calcium titanate-type magnesium aluminate (+0.5% uniaxial strain along [001]) was studied in GGA-PBEsol (remark: without LO-TO splitting), where its highest-frequency Γ mode without LO–TO splitting equals 778 cm^-1. Experiment gives unstrained MgAl2O4 (cubic spinel, Fd-3m) a highest zone-centre phonon of 768 cm⁻¹ (single crystal, confocal Raman).

Within r²SCAN, MgZnO2 (P3m1) is found to have a theoretical direct band gap of 2.306 eV. When MgZnO2 (alloy, P63mc) is measured, the band gap is 4.5 eV (film).

Within r²SCAN, Ba<sub>3</sub>Sc<sub>2</sub>O<sub>6</sub> (I4/mmm, No. 139) is found to have a volume per atom of 16.8 Å³ per atom.

CdMg<sub>3</sub>S<sub>2</sub>Te<sub>2</sub> (Pm, No. 6) (-1.5% biaxial strain in the (001) plane) was studied in HISS, where its theoretical direct band gap equals 2.156 eV.

Cs<sub>2</sub>KRbCa<sub>4</sub>Sb<sub>4</sub> (I4mm, No. 107) (-1.5% uniaxial strain along [100], other dimensions held) was studied in r²SCAN (remark: without LO-TO splitting), where its highest-frequency Γ mode without LO–TO splitting equals 230 cm^-1.

Within GGA-PBEsol, 8H-silicon carbide (at 6 GPa) is found to have a static relative permittivity of 10.4. When SiC (4H, P63mc) at ambient pressure is measured, the static permittivity is 10.1 (298 K).

Fr2ZnCdI6 (P-3m1) (on the lattice of Fr2MgZnI6) was studied in GGA-PBEsol, where its lowest optical phonon frequency at Γ (imaginary shown as negative) equals 23.50 cm^-1, its orientationally averaged electronic relative permittivity ε<sub>r</sub>,∞ equals 4.511, its n<sub>∞</sub> (orientational average) equals 2.124 and its birefringence (n<sub>e</sub> − n<sub>o</sub>) equals 0.042.

Hg2Zn2Se3Te (Cm) was studied in GGA-PBEsol, where its volume per atom equals 26.8 Å³ per atom.

Within GGA-PBEsol, Na2CuAsS4 (I-42m) (remark: doubtful) is found to have an orientationally averaged electronic relative permittivity ε<sub>r</sub>,∞ of 7.556 and a n<sub>∞</sub> (orientational average) of 2.749.

Within GGA-PBEsol, CsHSe<sub>3</sub> (P2<sub>1</sub>, No. 4) (remark: without LO-TO splitting) is found to have a highest-frequency Γ mode without LO–TO splitting of 1162 cm^-1.

Within HSE, WIr<sub>2</sub>Ni (P4/mmm, No. 123) is found to have a theoretical band gap of 0.00 eV.

Within r²SCAN, LuNi2B2C (I4/mmm) (+0.5% uniaxial strain along [001]) is found to have a mean transverse strain ε<sub>trans</sub> of -0.133 %.

Within rev-vdW-DF2, YLuRu<sub>4</sub>Ge<sub>2</sub>Si<sub>2</sub> (Amm2, No. 38) is found to have a heat of formation of -0.71 eV atom⁻¹.

Within HSE, CsOsF6 (R-3m) (on the lattice of FrOsF6) is found to have a theoretical band gap of 3.73 eV.

RbCsPb<sub>2</sub>As<sub>2</sub> (C2/m, No. 12) was studied in HSE, where its Hill shear modulus equals 13.30 GPa, its isotropic Young's modulus in the Voigt–Reuss–Hill (VRH) scheme equals 33.74 GPa, its ν (Hill average) equals 0.268, its v<sub>L</sub> (polycrystal) equals 2.664 km s⁻¹, its polycrystalline transverse sound velocity equals 1.499 km s⁻¹ and its Θ<sub>D</sub> (elastic) equals 149.6 K.

Within LDA (VWN), half-Heusler HfPtGe (remark: doubtful) is found to have a CBM effective mass of 0.28 mₑ.

Within mBJ, MgCd<sub>4</sub>S<sub>5</sub> (R3m, No. 160) (-3.6% biaxial strain in the (11-20) plane, other dimensions held) is found to have a theoretical direct band gap of 2.853 eV.

Sc<sub>3</sub>ZnAl<sub>3</sub>Ge<sub>2</sub> (P-62m, No. 189) was studied in HSE (remark: doubtful: it includes the strain energy of another functional's geometry), where its heat of formation equals -0.61 eV atom⁻¹.

Within GGA-PBEsol, VRh (Cmmm, No. 65) (-0.8% uniaxial strain along [001]) is found to have a theoretical band gap of 0.00 eV.

monoclinic gallium oxide (+2% biaxial strain in the (001) plane, other dimensions held) was studied in GGA-PBEsol (remark: without LO-TO splitting), where its highest-frequency Γ mode without LO–TO splitting equals 707 cm^-1. Measurements on unstrained Ga2O3 (beta (monoclinic), C2/m) find a highest zone-centre phonon of 766.2 cm⁻¹ (single crystal, Raman spectroscopy).

Within r²SCAN+D3(BJ), Hf<sub>2</sub>TiSe<sub>3</sub>Te<sub>3</sub> (P3m1, No. 156) (+4.5% uniaxial strain along [11-20], other dimensions held) (remark: without LO-TO splitting) is found to have a highest-frequency Γ mode without LO–TO splitting of 256 cm^-1.

rock-salt hafnium nitride (+3.6% shear strain between [110] and [001]) was studied in PET-OMAD-S (machine-learned potential), where its strain-induced change in total energy equals 5.486 meV/atom and its τ<sub>shear</sub> equals 4.095 GPa.

Within vdW-DF-C09, TiMoSi<sub>4</sub> (C2/m, No. 12) (remark: doubtful: it includes the strain energy of another functional's geometry) is found to have a heat of formation of -0.53 eV atom⁻¹.

gold(I) sulfide (Au<sub>2</sub>S) (Pn-3m, No. 224) (+1.6% uniaxial strain along [111]) was studied in CHGNet 0.3.0 (machine-learned potential), where its volume per atom equals 26.0 Å³ per atom. As measured, unstrained Au2S (Pn-3m) has a volume of 21.09 Å³/atom (diffraction).